compound  symmetry  case  method  remark  result  measured
β-CsCl  -  under an applied pressure of 4 GPa  PET-OMat-S (machine-learned potential)  -  volume 36 Å³ per atom  CsCl (Fm-3m) at ambient pressure: volume 43.24 Å³/atom (diffraction)
ordered Sn0.1Si0.4Ge0.5  Cm  under uniaxial strain of -2% in the [001] direction  GFN1-xTB (tight binding)  -  volume 24 Å³ per atom  -
InPbLi2  P4/mmm  P4/mmm configuration, 67% heteroatomic pairs  GGA-PBE  -  lattice constant a 5.002 Å; lattice constant c 3.410 Å; density 6.537 g/cm³; mean distance to the nearest neighbour 3.027 Å  -
Ru2LaP2  I4/mmm  ε_biax = +2.4% in the (110) plane, all other strains zero  r²SCAN  -  density of states within about 0.2 eV of the Fermi level 0.544 states/eV per atom; energy relative to the unstrained cell 18.38 meV/atom; mean in-plane stress, positive in tension 6.712 GPa  -
Ag3Ca3As2P  P3  -  PW91  doubtful: it includes the strain energy of another functional's geometry  energy relative to the P-62m order -2.939 meV/atom  -
WPCl  P-6m2  -  SCAN  -  calculated band gap 0.0 eV  -
YSc2InN4  I-4m2  -  GGA-PBEsol  -  mean electron mass 0.28 electron masses  -
ordered In0.5Ga0.5Se  R3m  -  HSE06@PBE  -  calculated smallest direct gap 0.781 eV  -
ordered Al0.75Ga0.25P  P-43m  +1.5% [001] uniaxial strain, lateral dimensions fixed  GGA-PBEsol  -  lowest optical phonon at the zone centre (negative if imaginary) 115.1 cm⁻¹; mean electronic relative permittivity 8.935; long-wavelength refractive index (mean over directions) 2.989  -
Ta3Ge5  P4/mmm  -  LDA  -  density of states within about 0.2 eV of the Fermi level 0.808 states/eV per atom  -
VPF  Cmmm  -  r2SCAN+D3(BJ)  not the ground state; doubtful: it includes the strain energy of another functional's geometry  energy of formation -1.4 eV per atom  -
LaB2  P6/mmm  +3% biaxial strain in the (11-20) plane  optB88-vdW  without LO-TO splitting  top optical phonon 741 cm⁻¹  -
In4TeSeS2  P3m1  -  optB86b-vdW  -  volume 29 Å³ per atom  -
RbNa2MnO3  Pnma  -  PBE+U  -  lattice constant a 6.638 Å; lattice constant b 6.482 Å; lattice constant c 10.43 Å  -
ordered Ga0.25Al0.75N  P-43m  -  GGA-PBEsol  -  calculated band gap 3.3 eV  Ga0.25Al0.75N (alloy, wurtzite, P63mc): band gap 5.25 eV (film, 300 K, deep-UV photoluminescence)
InI3  -  nanosheet  PET-OMat-S (machine-learned potential)  -  energy of formation -0.6 eV per atom  -